{"formula": "cadmium zinc telluride CdZnTe₂", "sg": "P-4m2, #115", "case": "(110) in-plane biaxial strain of +1.2%", "xc": "PET-OMat-S (machine-learned potential)", "remark": "without LO-TO splitting", "highest zone-center phonon frequency [cm-1]": 161}
{"formula": "Al2 N1 P1", "sg": "P3m1, #156", "xc": "PBEsol+D3(BJ)", "remark": "without LO-TO splitting", "highest zone-center phonon frequency [cm-1]": 653}
{"formula": "cesium indium yttrium bromide Cs₂InYBr₆", "sg": "Fm-3m, #225", "case": "in the Cs₂NaYBr₆ lattice", "xc": "r2SCAN+SOC", "remark": "without LO-TO splitting", "highest zone-center phonon frequency [cm-1]": 215}
{"formula": "F6 Ge1 In1 Na1", "sg": "F-43m, #216", "xc": "DFT-PBEsol", "remark": "without LO-TO splitting", "highest zone-center phonon frequency [cm-1]": 589}
{"formula": "cadmium mercury sulfide CdHgS₂", "sg": "R3m, #160", "case": "uniaxial strain ε = +1% along [11-20]", "xc": "DFT-PBE", "remark": "without LO-TO splitting", "highest zone-center phonon frequency [cm-1]": 273}
{"formula": "Cd2 Ge2 S3 Te1", "sg": "Pmmm, #47", "xc": "SevenNet-l3i5 (machine-learned potential)", "remark": "without LO-TO splitting", "highest zone-center phonon frequency [cm-1]": 240}
{"formula": "Al1 In1 P1 Sb1", "sg": "Pmm2, #25", "case": "+3% [010]/[100] shear strain", "xc": "MACE-MPA-0 (machine-learned potential)", "remark": "without LO-TO splitting", "highest zone-center phonon frequency [cm-1]": 360}
{"formula": "2H-silicon carbide", "xc": "optB88-vdW", "remark": "without LO-TO splitting", "highest zone-center phonon frequency [cm-1]": 816, "experiment": "SiC (3-layer polytype, F-43m): highest zone-centre phonon 795 cm⁻¹ (Raman)"}
{"formula": "NaGaTe2", "sg": "I4/mcm", "xc": "PET-OMat-S (machine-learned potential)", "remark": "without LO-TO splitting", "highest zone-center phonon frequency [cm-1]": 219}
{"formula": "As1 Ga2 P1", "sg": "P3m1, #156", "case": "(0001) in-plane biaxial strain of -3%", "xc": "DFT-PBEsol", "remark": "without LO-TO splitting", "highest zone-center phonon frequency [cm-1]": 364}
{"formula": "indium scandium aluminum oxide In₂ScAlO₄", "sg": "P-3m1, #164", "xc": "PBE+U", "remark": "without LO-TO splitting", "highest zone-center phonon frequency [cm-1]": 604}
{"formula": "molybdenum tungsten oxide MoWO₅", "sg": "Amm2, #38", "xc": "PET-OMat-S (machine-learned potential)", "remark": "without LO-TO splitting", "highest zone-center phonon frequency [cm-1]": 838}
{"formula": "cadmium mercury selenide Cd₄HgSe₅", "sg": "P6₃mc, #186", "xc": "Stillinger-Weber (force field)", "remark": "without LO-TO splitting", "highest zone-center phonon frequency [cm-1]": 258}
{"formula": "Br1 Cl1 H2 Sr2", "sg": "P4mm, #99", "case": "+2.25% [110]/[001] shear strain", "xc": "SevenNet-l3i5 (machine-learned potential)", "remark": "without LO-TO splitting", "highest zone-center phonon frequency [cm-1]": 1063}
{"formula": "intermetallic TiNiZn₂", "sg": "Fm-3m, #225", "xc": "DFT-PBE", "remark": "without LO-TO splitting", "highest zone-center phonon frequency [cm-1]": 276}
{"formula": "scandium oxide", "sg": "R-3c, #167", "case": "uniaxial strain ε = +1% along [0001]", "xc": "DFT-PBEsol", "remark": "without LO-TO splitting", "highest zone-center phonon frequency [cm-1]": 636, "experiment": "unstrained Sc2O3 (Ia-3): highest zone-centre phonon 669 cm⁻¹ (powder, Raman)"}